DFT results

Formula, Symmetry, Case, Method, Remark, Average volume per atom [Å³ per atom], measured
tantalum(IV) chloride, "C2/m, #12", -, MS2, -, 27.5, volume = 24.57 Å³/atom (diffraction)
Ti3AlC2, P63/mmc, -, r2SCAN+D4, -, 12.6, -
orthorhombic GeS2, Fdd2, -, r2SCAN+D4, -, 25.6, volume = 24.82 Å³/atom (diffraction)
MnP-type NiSi, Pnma, -, DFT (PBE), -, 12.2, volume = 12.09 Å³/atom (diffraction)
spinel ZnGa2O4, Fd-3m, -, RPBE, -, 11.1, -
half-Heusler TiCoSb, F-43m, -, optB88-vdW, -, 17.0, -
pyrochlore La2Hf2O7, Fd-3m, -, r2SCAN+D4, -, 14.1, -
stibnite antimony(III) sulfide, -, -, DFT-LDA, -, 22.7, "volume = 24.33 Å³/atom (225 K, diffraction)"
ZnTe, F-43m, on the r2SCAN+rVV10 structure, AFQMC, "in a supercell of 8 atoms, carried to the infinite crystal by the RPA", 28.5, volume = 28.22 Å³/atom (diffraction)
face-centered cubic metallic rhodium, -, -, r2SCAN0, -, 13.3, volume = 13.75 Å³/atom (diffraction)
KCu4AsS4, P21, -, AM05, -, 18.9, "volume = 19.65 Å³/atom (293 K, diffraction)"
rocksalt tin monotelluride, -, -, OFR2, -, 31.1, volume = 31.11 Å³/atom (diffraction)
delta-yttrium sesquisulfide, -, -, r2SCAN meta-GGA, -, 23.9, "volume = 23.57 Å³/atom (293 K, diffraction)"
Lu1 Ni1 Si3, "Cmmm, #65", -, revPBE+D3, -, 15.1, -
Cr3Si-type trimolybdenum silicide, -, -, DFT (PBE), -, 14.8, volume = 14.64 Å³/atom (diffraction)
hexagonal Na3Sb, P63/mmc, -, PBE+D3, -, 27.8, volume = 29.48 Å³/atom (diffraction)
tetraberyllium boride, "P4/nmm, #129", -, PBE+D3, -, 7.5, volume = 8.00 Å³/atom (diffraction)
B5 Cd1 K3 O10, "P21/c, #14", -, optB86b-vdW, -, 13.4, "volume = 13.75 Å³/atom (296 K, diffraction)"
trimanganese tetroxide, "I41/amd, #141", -, PBE0, -, 11.2, "volume = 11.25 Å³/atom (295 K, diffraction)"
trisodium hexafluoroaluminate, "P21/c, #14", -, HSEsol, -, 11.5, volume = 11.74 Å³/atom (diffraction)
Ca4LaO(BO3)3, Cm, -, AM05, -, 12.9, volume = 13.01 Å³/atom (diffraction)
cubic double perovskite barium magnesium tungstate, -, -, vdW-DF3-opt2, -, 13.3, volume = 13.32 Å³/atom (diffraction)
orthorhombic elemental iodine, "Cmce, #64", -, r2SCAN meta-GGA, -, 44.2, volume = 42.63 Å³/atom (diffraction)
antifluorite Rb2S, Fm-3m, -, r2SCAN meta-GGA, -, 39.1, volume = 37.31 Å³/atom (diffraction)
iridarsenite (IrAs2), P21/c, -, r2SCANh, -, 17.4, volume = 17.34 Å³/atom (diffraction)
RbAg2SbS4, P3221, -, r2SCAN0, -, 26.9, volume = 26.49 Å³/atom (diffraction)
frankdicksonite (barium difluoride), -, -, r2SCAN+D4, -, 19.7, volume = 19.86 Å³/atom (diffraction)
Ag1 Se2 Tl1, "P-31m, #162", -, HSEsol, -, 27.1, volume = 28.01 Å³/atom (diffraction)
hexagonal lanthanum(III) bromide, -, -, vdW-DF-cx, -, 30.2, volume = 30.98 Å³/atom (diffraction)
β-K2SO4-type thallium(I) selenate, -, -, PBE0, it relaxed far from the starting structure, 20.2, volume = 18.91 Å³/atom (diffraction)
orthophosphoric acid, "P21/c, #14", -, revPBE, it relaxed far from the starting structure, 13.6, "volume = 9.12 Å³/atom (295 K, diffraction)"
K2 S5 Sn2, "C2/c, #15", -, HSE06+D3, -, 25.1, -